How well do first-principles methods describe C11H8O3 (C2/c)?

### Volume
| source | value | notes |
|---|---|---|
| r2SCAN+rVV10 | 9.6 Å³/atom | calculated |
| expt. | 10.23 Å³/atom | 291 K, diffraction |